Computed values

r²SCAN run on MgHf3N4 in Pm-3m finished: V/N = 11 Å3/atom
r²SCAN run on LiPd2Ga in P63/mmc finished: V/N = 16 Å3/atom
r²SCAN run on ZnAl3ZrN5 in P63mc finished: V/N = 11 Å3/atom
r2SCAN+U run on Lu7BiMo4O24 in P2 finished: V/N = 12 Å3/atom
HSE06 run on BeAl2GeN4 in Pmn21 finished: V/N = 10 Å3/atom
r²SCAN run on SrZnO2 in Cmcm finished: V/N = 14 Å3/atom; vs experiment: SrZnO2 (Pnma): volume 13.90 Å³/atom (diffraction)
r²SCAN run on Zr2SiSe in P63/mmc finished: V/N = 20 Å3/atom
HSE06+D3 run on CsO2 in Immm finished: V/N = 23 Å3/atom; vs experiment: CsO2 (I4/mmm): volume 24.55 Å³/atom (diffraction)
r2SCAN+rVV10 run on LuPtH in P63/mmc finished: V/N = 15 Å3/atom
HSEsol run on Cs4LiSn8TeI2Cl17 in P1 finished: V/N = 33 Å3/atom
HSE06 run on Pt2GeP2S in Pm finished: V/N = 17 Å3/atom
r2SCAN+rVV10 run on HfC in P63/mmc finished: V/N = 12 Å3/atom
r²SCAN run on Zr8Al4C11 in R-3m finished: V/N = 13 Å3/atom
r²SCAN run on ScZrN2 in P4/nmm finished: V/N = 12 Å3/atom
r²SCAN run on KNaBaGa2O2N2 in P2/m finished: V/N = 15 Å3/atom
r2SCAN+rVV10 run on CdSiAs2 in P-4m2 finished: V/N = 24 Å3/atom